Re$_3$Se$_4$Cl (space group P$\bar{1}$, #2), two-dimensional structure, layer count 2
functional: optB88-vdW
EA: 5.24 eV

Co3Si (space group P63/mmc), (0001) surface, 3.9 Å film
functional: r2SCAN+rVV10
electronic density of states near the Fermi level (within about 0.2 eV): 1.680 states/eV per atom

GeI$_2$ (space group R$\bar{3}$m, #166), two-dimensional structure, layer count 2
functional: LDA (VWN)
computed lowest direct band-gap energy E$_{dir}$: 2.138 eV
measured: bulk GeI2 (P-3m1): band gap = 2.59 eV (optical measurement)

beta-Ga$_2$O$_3$ (100) surface, d$_{slab}$ = 11.9 Å
functional: DFT (PBE)
computed lowest direct band-gap energy E$_{dir}$: 2.203 eV
measured: bulk Ga2O3 (β, C2/m): smallest direct gap = 4.9 eV (ARPES)

AlBN2 (space group P3m1), Si substituting for Al (site 1 of 2), under -2% of biaxial strain in the (0001) plane (on the ordered crystal's own axes), 1 in 8
functional: PET-OMat-S (machine-learned potential)
ΔE$_{sub}$: 0.49 eV

BaCu$_2$PAs (100) surface (space group I4mm, #107), d$_{slab}$ = 8.2 Å
functional: DFT (PBEsol)
remark: doubtful
electronic density of states near the Fermi level (within about 0.2 eV): 0.448 states/eV per atom

matlockite (PbFCl) (space group P4/nmm, #129), (100) facet, d$_{slab}$ = 10.2 Å
functional: DFT (PBEsol)
EA: 2.93 eV

BaMg2N2, (110) film, about 11 Å thick (on the ordered crystal's own axes)
functional: PBE+D3(BJ)
computed band gap: 0.00 eV

ZrSSe (space group P3m1, #156)
functional: HSE06@PBE
computed lowest direct band-gap energy E$_{dir}$: 2.277 eV

Cs2Pb2Cl3I3 (space group Pmmm)
functional: DFT (PBEsol)
D$_{calc}$: 4.612 g/cm³
mean NN distance: 3.162 Å
lattice parameter along the a axis: 5.581 Å
cell parameter along the b axis: 6.295 Å
c lattice constant: 11.96 Å
average distance d$_{avg}$ from I to the 2 nearest atoms: 3.169 Å

WMo$_3$Se$_6$Te$_2$ (space group P3m1, #156), neutral tungsten on the selenium site (W$_{\mathrm{Se}}$) (site 2 of 6), 36-atom supercell
functional: DFT (LDA)
remark: doubtful: the moment doesn't fit the electron count, so bands are partly filled on this k-mesh
net spin magnetisation per cell: 1.111 μ_B
highest spin magnetic moment among all atomic sites: 0.367 μ_B

GeC$_5$ (11$\bar{2}$0) surface (space group P3m1, #156), d$_{slab}$ = 5.5 Å
functional: DFT (r2SCAN)
IP: 5.05 eV